According to LDA, ZrNbCGa (P-3m1) has a V/N of 15 A^3/atom. At the r²SCAN level, CaNi₃In₂ (P6/mmm) shows a V/N of 18 A^3/atom. At the LDA level, Bi₄Sb₂S₃ (P-3m1) ((0001) biaxial strain, ε = +1.5%) shows a V/N of 27 A^3/atom. According to HSE06, CaZn₂SiGe (Cmcm) has a V/N of 19 A^3/atom. At the LDA level, ZnAsP (I2₁2₁2₁) shows a V/N of 19 A^3/atom. At the HSE03 level, Cu₂ZnGeSe₂S₂ (C2) shows a V/N of 20 A^3/atom. According to PBEsol, Nb₄V₃WAl₄ (P2/m) has a V/N of 16 A^3/atom. According to r²SCAN, Mg₂ZnSTe₂ (Imm2) has a V/N of 28 A^3/atom. According to PBEsol, Ta2V2CN (P-3m1) has a V/N of 12 A^3/atom. When Cd (P63/mmc) is measured, the volume is 21.59 Å³/atom (diffraction). At the PBEsol level, hcp Cd (remark: doubtful: it relaxed to a cell whose proportions differ from the given one's by over 8%) shows a V/N of 21 A^3/atom. According to HSEsol, Sc₆SiGe₂Se₃ (C2/m) has a V/N of 20 A^3/atom. At the r²SCAN level, Sr₂BaAl (P4mm) shows a V/N of 46 A^3/atom.